DFT results

Crystal & Symmetry & observed & Method & Mean atomic volume [A^3/atom] \\
\hline
RhTe2 & Pa-3 & volume 22.27 Å³/atom (diffraction) & DFT (r2SCAN) & 22.9 \\